First-principles data

| Formula | Space group | System | lab value | Functional | Remark | Result |
|---|---|---|---|---|---|---|
| Cu2O | Pn-3m | - | volume = 12.97 Å³/atom (diffraction) | vdW-DF3-opt1 | - | mean atomic volume 12.7 Å^3/atom |
| monoclinic TlCu3O2 | P2 | - | - | MACE-MPA-0 (machine-learned potential) | without LO-TO splitting | highest optical phonon frequency at Γ 661 1/cm |
| monoclinic LaY2Cu3O6 | C2/m | - | - | r²SCAN | - | enthalpy of formation -2.60 eV atom⁻¹ |
| monoclinic ordered In0.2Al0.8As0.4Sb0.6 | Cm | -2% uniaxial strain along [010] | - | HSE06 | - | mean atomic volume 27.3 Å^3/atom |